Simulation summary

crystal & symmetry & case & experiment & theory & remark & result \\
\hline
Tl2CuZnScTe4 & R3m & temperature: 300 & - & r²SCAN & - & maximum directional lattice thermal conductivity at room temperature from the Boltzmann transport equation with r2SCAN 0.98 W/(m·K); direction-averaged phonon thermal conductivity of the isotopically pure crystal at room temperature from the Boltzmann transport equation with r2SCAN 0.77 W/(m·K); 4ph scattering rate Γ_4ph normalised by the total rate for heat-carrying modes at room temperature (BTE with r2SCAN force constants) 22.1 %; cutoff MFP giving half of the total lattice thermal conductivity at room temperature by the BTE with the r2SCAN meta-GGA 5.4 nm; BTE-calculated LTC along the a axis at room temperature using r2SCAN 0.98 W/(m·K); κL along b at room temperature (r2SCAN, phonon BTE) 0.98 W/(m·K) \\
Mo2C & Pbcn & - & electron–phonon coupling constant = 0.51 (polycrystal, by McMillan's formula, inverted McMillan formula) & linear response in r2SCAN & - & electron-phonon coupling constant λ (r2SCAN) 0.71 \\
La3CuNi2O9 & P-3c1 & - & - & r²SCAN & - & maximum local moment m_max 0.69 μB; net magnetization 0.00 T; unsigned degree of spin polarisation at EF 100 % \\
Ag₂GeCl₆ & P3̄1m, no. 162 & - & - & r2SCAN+rVV10 & - & modulus of rigidity (G) 9 GPa; tensile modulus 25 GPa \\
NaBa₃Nd₃Si₆O₂₀ & Ama2, no. 40 & - & - & r²SCAN & - & volumetric mass density 4.46 g/cm³; E_compound − E_competing phases 1 meV per atom \\
SiOS & I41/a & - & - & r²SCAN & - & ΔHf -1.84 eV per atom \\
Fe3Al4Si & P4/mmm & - & - & PBEsol & - & calculated bandgap 0.00 eV \\
(011̄1)-oriented ordered ZnTe₀.₈Se₀.₂ surface & P3m1, no. 156 & - & - & r2SCAN+rVV10 & perhaps lowered by a distortion & surface energy 0.47 J/m2 \\